{"formula": "AlB2", "sg": "P6/mmm", "case": "on the lattice of MgB2", "experimental value": "unstrained AlB2 (hexagonal AlB2-type, P6/mmm): highest zone-centre phonon = 980 cm⁻¹ (Raman scattering)", "xc": "DFT (PBEsol)", "remark": "without LO-TO splitting", "highest Γ-point phonon frequency [cm^-1]": 911}